DFT results

According to DFT-HSE06, Bi2In2S5O in P1 (-2.25% biaxial strain in the (010) plane) has a computed electronic band gap of 1.90 eV.

According to HSE06+D3(BJ), In3GaTe4 in #160 has a computed electronic band gap of 0.68 eV.

According to DFT-r2SCAN, CsRb2NbSe3Te in #8 (+2% uniaxial deformation along [010]) has a computed electronic band gap of 2.12 eV.

At the evGW0@r2SCAN level, ScAlCO in #186 shows a computed electronic band gap of 2.71 eV.

According to BLYP, InAl2BAs4 in R3m has a computed electronic band gap of 0.00 eV.

At the DFT-HSE06 level, zinc-blende InSb in F-43m (at 3 GPa) shows a computed electronic band gap of 0.69 eV. As measured, InSb (zinc blende, F-43m) at ambient pressure has a band gap of 0.17 eV (300 K, FTIR transmittance).

At the DFT-r2SCAN level, Ba2SeH2 in P-3m1 shows a computed electronic band gap of 2.34 eV.

According to DFT-PBEsol, MgZnTiSnO6 in #146 has a computed electronic band gap of 2.78 eV.